Q: What does DFT (LDA) give for AgV2SbO8 (space group C2/m)?
A: The calculated energy gap is 1.19 eV.

Task: estimate the r²SCAN with independent particles and HSE06's gap, at long wavelengths result for CrVO4-type indium phosphate (gap: HSE06, wavelength: 589, thickness: 500).
Answer: independent-particle refractive index in the long-wavelength limit 1.71 and zero-frequency birefringence at the independent-particle level 0.047
Experimentally, it has a refractive index of 1.623 (orthorhombic, greatest principal value).

Q: What does DD-RSH-CAM with spin-orbit coupling give for NH4K3I4 (space group I-43m)?
A: The calculated minimum direct energy gap less the fundamental gap with the dielectric-dependent range-separated hybrid DD-RSH-CAM is 0.00 eV.

Q: What does r²SCAN+rVV10 give for Zn2InNbO6 (space group R3, rhombohedral)?
A: The mass per unit volume is 6.39 g cm⁻³, the decomposition energy (negative if stable) is 45 meV/atom and the atomisation energy per atom is 5.15 eV/atom.

Task: estimate the DFT-r2SCAN result for PrPtGeSi2 (space group Imm2, orthorhombic) (remark: 4f moments left out).
Answer: magnetization M 0.00 Bohr magnetons per atom

Task: estimate the DFT-r2SCAN result for LaInO3 (space group Imma).
Answer: cell volume per atom 14.1 Å^3/atom
When LaInO3 (Pnma) is measured, the volume is 13.97 Å³/atom (295 K, diffraction).

Task: estimate the r²SCAN+rVV10 result for a (0001)-oriented ZnTiSb2O6 surface (space group R3, rhombohedral).
Answer: ionization potential (semilocal DFT) 5.34 eV and EA (semi-local DFT) 2.78 eV

Task: estimate the DFT-r2SCAN result for LaY2Al4 (space group Immm).
Answer: mass per unit volume 3.92 g cm⁻³, decomposition energy (negative if stable) 43 meV/atom, atomisation energy per atom 4.27 eV/atom and density of states at the Fermi energy 0.62 per eV per atom

Task: estimate the vdW-DF3-opt2 result for TlAs4O6Br (space group P6/mmm, hexagonal).
Answer: mass per unit volume 5.12 g cm⁻³ and decomposition energy (negative if stable) -1 meV/atom

Q: What does Quantum ESPRESSO (PBE, equivalent core) give for H2N–Si(O)(O)–Si–H dimers at −0.5% strain?
A: The Si(2p) core-electron binding energy shift at the left atom is 2.87 eV and the Si 2p core-level shift of the right atom is 0.45 eV.

Q: What does DFT-r2SCAN give for AgCuZnCl4 (space group Pc, monoclinic)?
A: The cell volume per atom is 24.4 Å^3/atom.

Q: What does DFT-r2SCAN give for TiRe4OsN2 (space group P-3m1, trigonal)?
A: The mass per unit volume is 17.37 g cm⁻³, the decomposition energy (negative if stable) is 75 meV/atom, the atomisation energy per atom is 7.06 eV/atom and the density of states at the Fermi energy is 0.42 per eV per atom.

Q: What does DFT-r2SCAN give for RuIrP (space group P4/nmm)?
A: The cell volume per atom is 14.1 Å^3/atom.

Q: What does DFT-r2SCAN give for PrPd2In (space group P63/mmc)?
A: The mass per unit volume is 9.02 g cm⁻³, the decomposition energy (negative if stable) is -18 meV/atom and the density of states at the Fermi energy is 0.51 per eV per atom.

Task: estimate the DFT-PBE result for ThOsSi (space group P4/nmm, tetragonal).
Answer: calculated energy gap 0.00 eV

Task: estimate the r²SCAN+rVV10 result for monoclinic strontium chromate.
Answer: mass per unit volume 4.01 g cm⁻³, decomposition energy (negative if stable) -165 meV/atom and atomisation energy per atom 5.44 eV/atom
Experiment gives it a density of 3.895 g/cm³ (monoclinic, 288 K).

Q: What does DFT-r2SCAN give for Pd3Tl (space group Pm-3m, cubic)?
A: The K is 148 GPa, the shear modulus G is 23 GPa and the elastic modulus (E) is 66 GPa.

Q: What does rev-vdW-DF2 give for Ti2BCl2 (space group R-3m)?
A: The mass per unit volume is 3.66 g cm⁻³, the decomposition energy (negative if stable) is 20 meV/atom and the density of states at the Fermi energy is 0.30 per eV per atom.

Task: estimate the r²SCAN+rVV10 result for zinc phosphate (Zn3(PO4)2) (space group P1, triclinic).
Answer: cell volume per atom 10.9 Å^3/atom
Experimentally, Zn3(PO4)2 (C2/c) has a volume of 12.80 Å³/atom (diffraction).

Task: estimate the DFT-PBE result for the NC–Si–O–Si–H surface dimer under +1.5% strain.
Answer: steric and strain contribution to the energy 0.26 eV per dimer and IP 6.71 eV

Task: estimate the r²SCAN+D4 result for zirconium triselenide (ZrSe3) (space group P2_1/m, monoclinic).
Answer: mass per unit volume 5.59 g cm⁻³

Q: What does DFT-r2SCAN give for a (001)-oriented NdThP3Se surface (space group P2/m, monoclinic) (remark: 4f levels left out)?
A: The VBM depth below vacuum is 5.41 eV.

Task: estimate the the study of doping limits (r²SCAN, against HSE06's band edges) result for B1 barium sulfide.
Answer: p-type dopability limit above the valence band edge -0.09 eV and n-type doping limit (E_CBM − E_F) -1.57 eV

Task: estimate the DFT-r2SCAN result for PbFCl-type NdSeF.
Answer: enthalpy of formation -3.23 eV/atom

Q: What does r²SCAN+rVV10 give for Y3PtTeI2 (space group R3m, rhombohedral)?
A: The enthalpy of formation is -1.46 eV/atom.

Task: estimate the DFT-r2SCAN result for LaNiAlGe2 (space group I4mm).
Answer: mass per unit volume 6.55 g cm⁻³, decomposition energy (negative if stable) 93 meV/atom, atomisation energy per atom 4.63 eV/atom and density of states at the Fermi energy 0.39 per eV per atom

Task: estimate the r²SCAN+rVV10 result for ZrRh3B (space group Pm-3m, cubic).
Answer: cell volume per atom 13.8 Å^3/atom

Task: estimate the HSE (33% exact exchange) defect energies with mass action result for Zn-doped CuGaSe2 (10^16 cm⁻³) grown at 810 °C with an anion share of 1 and a Cu share of 0.9.
Answer: base-10 logarithm of the hole concentration per cm³ 19.35, log10(compensating charge concentration [cm^-3]) 16.94, log₁₀ solid solubility (cm⁻³) 20.67 and supersaturation expressed as a chemical potential difference -1.04 eV

Q: What does r²SCAN+D4 give for a (010)-oriented ZnSbO2Cl surface (space group Cmcm, orthorhombic)?
A: The E_surf is 0.08 J m-2.

Task: estimate the HSE06+D3 result for AgCuAl2Te4 (space group I-4, tetragonal).
Answer: calculated minimum direct energy gap 2.32 eV, mass per unit volume 5.51 g cm⁻³ and decomposition energy (negative if stable) 6 meV/atom

Q: What does DFT-r2SCAN give for MgZn2N2 (space group Pmma, orthorhombic)?
A: The enthalpy of formation is -0.30 eV/atom.

Q: What does r²SCAN+rVV10 give for Li2Ce4N4S3 (space group R3m, rhombohedral)?
A: The enthalpy of formation is -1.86 eV/atom.